| formula | symmetry | theory | cell volume per atom [Å^3/atom] | measured |
|---|---|---|---|---|
| Ca1 Fe1 Sc3 | No. 221 | DFT-r2SCAN | 25.0 | - |
| Nd2 Pr1 Se6 Tl3 | No. 12 | r²SCAN+rVV10 | 30.5 | - |
| Cu9 In2 Mg1 | No. 166 | DFT-r2SCAN | 14.1 | - |
| Cl2 Nb1 S1 Se1 | No. 2 | r²SCAN+rVV10 | 23.1 | - |
| Cl6 Cs1 Tl2 U1 | No. 146 | r²SCAN+U | 38.2 | - |
| Al1 Au1 Ni2 | No. 123 | DFT-r2SCAN | 12.7 | - |
| Cr2 O24 P6 Ti3 V1 | No. 1 | r²SCAN+U | 12.4 | - |
| Ni5Si3 | C2/c | DFT-r2SCAN | 11.2 | - |
| C3H4AgN3 | No. 33 | r²SCAN+rVV10 | 9.8 | volume 10.56 Å³/atom (293 K, diffraction) |
| Hg1 I1 In1 S1 | No. 156 | r²SCAN+rVV10 | 30.7 | - |
| Ba4 Hg1 In1 | No. 123 | DFT-r2SCAN | 47.2 | - |
| Mg4PdIn2 | Cmmm | DFT-r2SCAN | 21.3 | - |